| Crystal | Space group | System | Theory | Remark | Result | experimental value |
|---|---|---|---|---|---|---|
| LaPd₄Ga | Cmmm | - | LDA | - | density of states within about 0.4 eV of the Fermi level 0.359 states/eV per atom | - |
| cotunnite-type MnF₂ | Pnma | (010) slab, slab thickness = 10.5 Å | r²SCAN | not the ground state | ionization potential 5.85 eV | - |
| BaSc₄Al₅ | P4/mmm | - | r²SCAN | - | volume 21.7 Å³ per atom | - |
| LaPd₄Sn₆ | I4̄2m | (001) slab, slab thickness = 10.0 Å | r2SCAN+D3(BJ) | - | density of states within about 0.2 eV of the Fermi level 0.384 states/eV per atom | - |
| Mg₂ScCu | P4mm | substitutional Zn on the Mg site (ZnMg) (4-fold site), 12.5% Zn-doped | HSE06 | - | density of states within about 0.4 eV of the Fermi level 0.436 states/eV per atom | - |
| Pd₂SbTe₃ | P3̄ | neutral Te self-interstitial (Teᵢ), 36-atom simulation cell, with respect to the elemental phases | SCAN | doubtful: it includes the strain energy of another functional's geometry | defect formation energy 1.40 eV | - |
| In₂Ga₄P₃Sb₃ | P3m1 | substitutional Al on the Ga site (AlGa) (next to 3 P and 1 Sb), 25% Al-doped | r²SCAN | - | lattice constant a 4.196 Å; lattice constant c 20.72 Å; mean distance from the doped site to its 4 nearest neighbours 2.545 Å; change in volume per atom -0.078 % | - |
| ordered W₀.₂₅Mo₀.₇₅S₀.₅Te₁.₅ | Imm2 | neutral antisite Te on the Mo sublattice (TeMo) (next to 6 Te), 24-atom simulation cell, with respect to the elemental phases | HSE06 | doubtful: it includes the strain energy of another functional's geometry | defect formation energy 3.94 eV | - |
| 5H-CaAlSi | - | substitutional Zr on the Ca site (ZrCa) (site 3 of 3), 1/15 substitution | PBEsol | - | density of states within about 0.4 eV of the Fermi level 0.326 states/eV per atom | - |
| La₂AgCu₄Ge₃ | P4̄m2 | neutral antisite Ge on the Cu sublattice (GeCu) (site 2 of 3), 30-atom simulation cell, with respect to the elemental phases | r2SCAN+SOC | doubtful: it includes the strain energy of another functional's geometry | defect formation energy 0.69 eV | - |
| BaGa | P63/mmc | (11-20) surface, 11.2 Å film | HSEsol | - | calculated band gap 0.00 eV | - |
| TiHfCN | P4mm | substitutional P on the C site (PC) (site 1 of 3), 1/12 substitution | HSE06 | - | substitution energy 2.57 eV | - |
| high-pressure UO₃ | - | (100) slab, slab thickness = 13.0 Å | HSE06 | - | calculated smallest direct gap 3.699 eV | bulk UO3 (P21): band gap 2.17 eV (experimental value quoted from Idriss) |
| chalcopyrite ZnGeAs₂ | I4̄2d | substitutional Sn on the Ge site (SnGe), 1/8 substitution | AM05 | doubtful: it includes the strain energy of another functional's geometry | substitution energy 0.00 eV | - |
| BaPtTe | P6₃/mmc | (112̄0) slab, slab thickness = 9.2 Å | r²SCAN | - | work function 2.97 eV | - |
| LaRhP | P6₃/mmc | substitutional As on the P site (AsP), 1/8 substitution | PBEsol | - | density of states within about 0.4 eV of the Fermi level 0.748 states/eV per atom | - |